Calculated properties

r2SCAN meta-GGA run on rhombohedral Au6Zn8In in R-3 finished: mean atomic volume = 17.8 Å3/atom
r2SCAN meta-GGA run on monoclinic Na2TiOS2 in P2_1/c finished: mean atomic volume = 20.5 Å3/atom
r2SCAN meta-GGA run on SrNiP2 in Cmcm finished: mean atomic volume = 17.5 Å3/atom
r2SCAN meta-GGA run on Cs2RbHgF6 in Fm-3m finished: mean atomic volume = 21.9 Å3/atom
r2SCAN meta-GGA run on monoclinic Ba3Au2Sn4 in C2/m finished: mean atomic volume = 33.4 Å3/atom
r2SCAN+rVV10 run on rhombohedral C18H48Ge5 in R3 finished: mean atomic volume = 9.1 Å3/atom
r2SCAN meta-GGA run on trigonal K2IrAgH6 in P-3m1 finished: mean atomic volume = 15.2 Å3/atom
r2SCAN meta-GGA run on hexagonal TiPtIn in P-62m finished: mean atomic volume = 17.6 Å3/atom
r2SCAN+rVV10 run on rhombohedral MgIn6Cl8 in R-3 finished: mean atomic volume = 28.5 Å3/atom
r2SCAN meta-GGA run on tetragonal ordered LaPd2Sb0.5As1.5 in P-4m2 finished: mean atomic volume = 20.6 Å3/atom
r2SCAN+rVV10 run on orthorhombic AlCl2F in Immm finished: mean atomic volume = 18.0 Å3/atom
r2SCAN meta-GGA run on orthorhombic Sr2NiRuIn4 in Amm2 finished: mean atomic volume = 24.0 Å3/atom
r2SCAN meta-GGA run on tetragonal TiRh6Al in P4/mmm finished: mean atomic volume = 13.8 Å3/atom
r2SCAN meta-GGA run on tetragonal TiTa4Fe5 in P4/mmm finished: mean atomic volume = 14.1 Å3/atom
r2SCAN meta-GGA run on orthorhombic Y2In3Ge in Pmm2 finished: mean atomic volume = 24.7 Å3/atom
r2SCAN meta-GGA run on cubic Ra2YBiO6 in Fm-3m finished: mean atomic volume = 16.4 Å3/atom
r2SCAN+rVV10 run on monoclinic Ba2Hf3Se8 in C2/m finished: mean atomic volume = 30.3 Å3/atom
r2SCAN meta-GGA run on monoclinic Mo4Rh3Pt2 in C2/m finished: mean atomic volume = 14.7 Å3/atom
r2SCAN+rVV10 run on C6H4Cl2CuN2 in P21/c finished: mean atomic volume = 13.0 Å3/atom; vs measured: volume = 13.65 Å³/atom (298 K, diffraction)
r2SCAN meta-GGA run on Ca2ZnAl in Fm-3m finished: mean atomic volume = 25.2 Å3/atom
r2SCAN meta-GGA run on monoclinic Na2In2SiS6 in Cc finished: mean atomic volume = 25.3 Å3/atom; vs measured: volume = 24.43 Å³/atom (293 K, diffraction)
r2SCAN meta-GGA run on Mg6Ir5Zn in Cmmm finished: mean atomic volume = 15.0 Å3/atom
r2SCAN meta-GGA run on monoclinic Ca3Sn2Si4O14 in C2/c finished: mean atomic volume = 13.0 Å3/atom
r2SCAN+rVV10 run on trigonal ordered Ba0.5Ca0.5AgSb in P-3m1 finished: mean atomic volume = 27.9 Å3/atom